rhombohedral RbLaSe₂ (space group R3̄m, #166) by rMGGAC → electron effective mass m* 0.64 m_0
tetragonal Sr₃In₂O₆ (space group I4/mmm, #139) by DD-PBE0 → calculated electronic band gap 2.7 eV
triclinic CaPb₂O₅ (space group P1̄, #2) by HSE06 → photon energy at which the absorption coefficient reaches 10 μm⁻¹ 2.528 eV, spectral reflectance at 589 nm 19.07 %, refractive index n (λ = 589 nm) 2.527, Im(ñ) at 589 nm 0.225, refractive index n (λ = 193 nm) 1.720, Im(ñ) at 193 nm 0.862
cinnabar-type HgSe, at 2 GPa by HSE06 → calculated smallest direct gap 1.274 eV; vs observed: HgSe (F-43m) at ambient pressure: band gap 0.0 eV (zero-gap material)
monoclinic CsGaSe₂ (space group C2/c, #15) by SOGGA → polycrystalline shear wave velocity 1.255 km/s, Debye temperature ΘD from the average sound velocity 130.1 K
scheelite-type CaMoO₄ (space group I4₁/a, #88), under biaxial strain of +0.8% in the (100) plane by HSEsol → calculated electronic band gap 5.0 eV; vs observed: unstrained CaMoO4 (I41/a): band gap 3.87 eV (powder, optical band gap)
tetragonal Ge₂Sn₃ZnO₆ (space group P4mm, #99) by GW (G0W0 from r2SCAN) → calculated smallest direct gap 1.818 eV
Ti3MoMn4 (space group Fmmm) by r2SCAN → net spin moment 0.2 μB per atom
orthorhombic ScMnGe (space group Pnma, #62) by r2SCAN (remark: not the ground state) → bulk modulus 90 GPa
Au3Cu4Si (space group P4/mmm), at 3 GPa by r2SCAN → volumetric strain -1.872 %
NaAgF3 (space group Pm-3m) by PBEsol → calculated electronic band gap 0.0 eV
Al2W2O7 (space group C2/m), at 5 GPa by PBEsol → D(E) averaged from about 0.4 eV below to about 0.4 eV above EF 0.153 states/eV per atom
ilmenite LiNbO₃, [11̄00] axis strained by +2.25%, remaining dimensions unchanged by PBEsol (remark: doubtful) → mh* (harmonic average over directions) 1.766 m_0
trigonal ordered ZrPtSe₂.₅Te₁.₅ (space group P3m1, #156), under biaxial strain of +1.2% in the (0001) plane by rev-vdW-DF2 → atomic volume 25 Å³/atom
WMoS3Se, sheet, -2% uniaxial strain in its plane, at right angles to a shortest lattice vector by GFN1-xTB (tight binding) → electron effective mass m* 0.56 m_0
rhombohedral CsCl₃ (space group R3̄m, #166) by PET-OMAD-S (machine-learned potential) → E_f -1.1 eV/atom
Cs2PtBi2 (space group Cmcm) by r2SCAN → electron effective mass m* 0.27 m_0
tetragonal Nb₄In₃ (space group I4/mmm, #139) by PBEsol → D(E) averaged from about 0.2 eV below to about 0.2 eV above EF 0.638 states/eV per atom
hcp Lu by PBEsol → softest optical mode frequency at q = 0 (negative if unstable) 72.51 1/cm
rhombohedral Pd₄CdO₈ (space group R3̄m, #166) by r2SCAN → D(E) averaged from about 0.4 eV below to about 0.4 eV above EF 0.623 states/eV per atom
monoclinic Li₂USe₃ (space group C2/m, #12) by r2SCAN → calculated electronic band gap 0.0 eV
hexagonal SrCaNI (space group P6₃mc, #186) by BEEF-vdW → electron effective mass m* 0.27 m_0
tetragonal MnPt₅Sb (space group P4/mmm, #123) by PBEsol → E_f -0.3 eV/atom
monoclinic Zr₂TiPtSe₈ (space group P2/m, #10), at 4 GPa by rev-vdW-DF2 → atomic volume 21 Å³/atom